DFT results

trigonal Nb$_3$Ta$_3$C$_2$P$_4$ (space group P-3m1), on the lattice of Ta3Nb3C2As4 | rev-vdW-DF2 | density of electronic states g(E) within roughly 0.4 eV on either side of the Fermi level: 0.758 states/eV per atom
trigonal aluminum orthoarsenate (AlAsO$_4$) (space group P3$_1$21) | PET-OMat-S (machine-learned potential) | mean atomic volume: 14.6 A^3/atom; vs expt.: volume 13.63 Å³/atom (293 K, diffraction)
InTe, sheet | PBEsol | EA: 3.81 eV
rhombohedral GaBi$_2$ScO$_6$ (space group R3), -0.5% uniaxial strain along [0001] | PBE | mean atomic volume: 13.4 A^3/atom
orthorhombic ReW$_2$ (space group Fmmm) | SevenNet-l3i5 (machine-learned potential) | mean atomic volume: 15.9 A^3/atom
Ba1 O6 V2 Y1 (space group No. 2) | r2SCAN | total magnetic moment per atom: 0.30 Bohr magnetons per atom
HfRuSi (space group P-62m) | PET-OMat-S (machine-learned potential) | E$_f$: -0.93 eV atom⁻¹
wurtzite-derived orthorhombic zinc tin nitride (space group Pna2$_1$) | r2SCAN | unit-cell parameter a: 5.853 Å | b: 6.738 Å | unit-cell edge length c: 5.482 Å | crystallographic density D$_x$: 6.516 g cm⁻³ | average nearest-neighbor distance ⟨d$_{NN}$⟩: 2.052 Å; vs expt.: ZnSnN2 (Pna21): a = 5.954 Å (film, synchrotron XRD, on the paper's own axes)
trigonal AlGaInP$_3$ (space group P3m1), -0.75% uniaxial strain along [1-100] | PBE | mean transverse normal strain: 0.185 %
orthorhombic AuSbPI (space group Pmc2$_1$), at 2 GPa | PBE+D3(BJ) | density of electronic states g(E) within roughly 0.2 eV on either side of the Fermi level: 0.476 states/eV per atom
monoclinic Cu$_5$In$_3$O$_4$ (space group C2), +2.25% biaxial strain in the (100) plane, other dimensions held | PBE | elastic strain energy: 2.335 meV/atom | average of the two in-plane principal stresses (tension taken as positive): 1.426 GPa
InMnF4 (space group P-43m) | PBEsol (remark: not the ground state) | total magnetic moment per atom: 0.71 Bohr magnetons per atom
wurtzite CdS (space group P63mc), -0.75% biaxial strain in the (0001) plane | SevenNet-0 (machine-learned potential) | elastic strain energy: 0.756 meV/atom | average of the two in-plane principal stresses (tension taken as positive): -0.623 GPa
monoclinic Ga$_2$In$_6$Se$_5$S$_3$ (space group Pm), -2.4% biaxial strain in the (001) plane, other dimensions held | PBEsol+D3(BJ) | calculated direct band gap: 0.842 eV
zinc-blende InP (space group F-43m) | MACE-MPA-0 (machine-learned potential) | arithmetic mean of the Voigt and Reuss shear moduli: 28.54 GPa | VRH Young's modulus: 75.22 GPa | elastic stiffness c11: 92.91 GPa | elastic stiffness c12: 56.73 GPa | elastic stiffness c44: 38.74 GPa | polycrystalline Poisson's ratio ν (Hill average): 0.318; vs expt.: shear modulus 34 GPa, Young's modulus 86 GPa, C11 101.1 GPa, C12 57.6 GPa (single crystal, 298 K), C44 45.6 GPa (zincblende, 300 K), Poisson's ratio 0.369 (zincblende, single crystal, 300 K, stress and transverse strain within {111} plane, from measured elastic constants, ultrasonic wave velocities)
tetragonal MgK$_2$F$_4$ (space group I4/mmm) | vdW-DF-cx | E$_f$: -3.32 eV atom⁻¹
monoclinic PdPtIr$_2$Si$_4$ (space group Pm) | PBEsol | calculated band gap E$_g$: 0.00 eV
rhombohedral Ga$_3$B$_2$P$_3$Sb$_2$ (space group R3m), at 4 GPa | r2SCAN (remark: doubtful: the k-mesh, or the interpolation on it, may be too coarse) | density of electronic states g(E) within roughly 0.2 eV on either side of the Fermi level: 0.103 states/eV per atom
orthorhombic Cu$_2$MgSiSe$_4$ (space group Pmn2$_1$) | PBEsol | effective mass of electrons: 0.12 mₑ
trigonal ZnMgO$_2$ (space group P3m1) | PBEsol | mean atomic volume: 11.9 A^3/atom
CuPt-ordered InGaP2 (space group R3m) | LDA | K$_0$: 75 GPa
Mo2Se3Te (space group P3m1), -1.5% uniaxial strain along [0001] | LDA | elastic strain energy: 1.019 meV/atom | applied uniaxial stress (σ > 0 for tension): -1.107 GPa
orthorhombic W$_3$V$_2$Ta (space group Cmmm), +1.5% uniaxial strain along [100], other dimensions held | LDA | average nearest-neighbor distance ⟨d$_{NN}$⟩: 2.620 Å | minimum first-shell distance around V: 2.599 Å | longest V–neighbour distance in the first coordination sphere: 3.147 Å
trigonal Bi$_2$SrO$_6$ (space group P-31m), -3% uniaxial strain along [0001] | PBEsol (remark: without LO-TO splitting) | highest optical phonon frequency at Γ: 565 cm-1
rhombohedral BiSbSe$_2$Te (space group R3m) | r2SCAN+D3(BJ) | K$_0$: 34 GPa; vs expt.: BiSbSe2Te (alloy, R-3m): bulk modulus 46.5 GPa (high-pressure X-ray diffraction)
ScTaO4 (space group I41/a), +1.12% shear strain between [110] and [001] | PBE | calculated direct band gap: 4.035 eV
NiAs-type PtSb (space group P6$_3$/mmc), started as P63/mmc | LAK | E$_f$: -0.40 eV atom⁻¹; vs expt.: formation enthalpy -105 kJ/mol (298.15 K, direct synthesis calorimetry)
MgScS2I (space group I-4m2), -1.5% biaxial strain in the (001) plane | PBEsol | elastic strain energy: 2.141 meV/atom | average of the two in-plane principal stresses (tension taken as positive): -0.857 GPa
rhombohedral PtNi (space group R-3m) | r2SCAN | density of electronic states g(E) within roughly 0.2 eV on either side of the Fermi level: 0.657 states/eV per atom | mean magnitude of the group velocity on the Fermi surface: 5.460 10⁵ m/s | degree of spin polarisation around E$_F$: -48.88 % | highest spin magnetic moment among all atomic sites: 0.924 μ_B; vs expt.: Ni0.5Pt0.5 (alloy, Fm-3m): ordered moment 0.28 μB (for Ni, magnetic diffuse neutron scattering)
H$_2$MnO$_2$, 2D sheet | MACE-MPA-0 (machine-learned potential) (remark: without LO-TO splitting) | highest optical phonon frequency at Γ: 3721 cm-1
trigonal Al$_2$Zn (space group P-3m1), -3% biaxial strain in the (0001) plane | PBE | unit-cell parameter a: 2.741 Å | average nearest-neighbor distance ⟨d$_{NN}$⟩: 2.741 Å | minimum first-shell distance around Zn: 2.741 Å
hexagonal VMoS$_4$ (space group P-6m2), +1% biaxial strain in the (0001) plane | LDA | calculated band gap E$_g$: 0.00 eV